First-principles data

compound, space group, system, functional, remark, heat of formation [eV/atom], measured
Au6Cu5, Immm, -, r2SCAN meta-GGA, -, -0.02, -
Al3CuY2, P3m1, -, r2SCAN meta-GGA, -, -0.49, -
In2Sb4Te9, Cm, -, MACE-MPA-0+D3(BJ) (machine-learned potential), -, -0.18, -
WMo2Ge4Si2, Fmm2, -, r2SCAN+SOC, doubtful: it includes the strain energy of another functional's geometry, -0.12, -
BaMgPdSr, R3m, -, GGA-PBEsol, -, -0.32, -
PtNb2S4Se2, C2/m, -, r2SCAN+SOC, doubtful: it includes the strain energy of another functional's geometry, -0.94, -
Cd3MgSe3Te, P3m1, -, HSE06 hybrid DFT, -, -0.86, -
ScNi3PtAu, R3m, -, r2SCAN+rVV10, -, -0.48, -
Al2NbNi, P4/mmm, -, HSE06 hybrid DFT, doubtful: it includes the strain energy of another functional's geometry, -0.58, -
Sn2Bi3InSe8, C2/m, -, TM, doubtful: it includes the strain energy of another functional's geometry, -0.45, -
MoSe4V, Pm, -, r2SCAN meta-GGA, doubtful: it includes the strain energy of another functional's geometry, -0.75, -
As2CaCd3N2Zn2, Pm, -, r2SCAN meta-GGA, -, -0.18, -
Fe2PdTi3, P4/mmm, -, HSE06 hybrid DFT, doubtful: it includes the strain energy of another functional's geometry, -0.17, -
CoNb4Rh3, Fmm2, -, r2SCAN+rVV10, -, -0.28, -
Co16Cu3NiTi4, P-43m, -, GGA-PBEsol, -, -0.11, -
Cs2HSbZn, P2_1/m, -, PET-OMat-S (machine-learned potential), -, -0.35, -
ScTi2Zn6, P6/mmm, -, GGA-PBEsol, -, -0.25, -
AlFe9Ga2, Immm, -, GGA-PBEsol, -, -0.14, -
AgCaGe2, P2_1/m, -, GGA-PBEsol, -, -0.40, -
CoTi, Pnma, -, SOGGA, doubtful: it includes the strain energy of another functional's geometry, -0.37, "CoTi (Pm-3m): formation enthalpy = -82.6 kJ/mol (298 K, direct synthesis calorimetry)"
Cu4La3Ru2, C2/m, -, vdW-DF3-opt2, doubtful: it includes the strain energy of another functional's geometry, -0.13, -
AlS3Si, P-31m, -, DFT-LDA, -, -0.91, -
CaGaRhSr, R3m, -, HSE06 hybrid DFT, doubtful: it includes the strain energy of another functional's geometry, -0.54, -
GaNiZr, P-62m, -, PET-OMat-S (machine-learned potential), -, -0.65, -
Sc3Cu, Pnma, -, MACE-MPA-0 (machine-learned potential), -, -0.12, -
Co2MoRh3RuTa, Pm, -, MACE-MPA-0 (machine-learned potential), -, -0.25, -
AlLaMgPd2, P4/nmm, -, GGA-PBEsol, -, -0.74, -
MoCoGa, I4mm, -, HSE06 hybrid DFT, doubtful: it includes the strain energy of another functional's geometry, -0.04, -
ZrTi2MoZn2, Cmmm, -, SevenNet-0 (machine-learned potential), -, -0.23, -
Sr2ZnO2I2, I4/mmm, "sheet, 1 layer", GGA-PBEsol, doubtful: it includes the strain energy of another functional's geometry, -2.05, -
GeMo2Si7V2, Cm, -, BEEF-vdW, -, -0.38, -
InSSb, C2/m, "freestanding sheet, 1-layer slab", optB86b-vdW, doubtful: it includes the strain energy of another functional's geometry, -0.25, -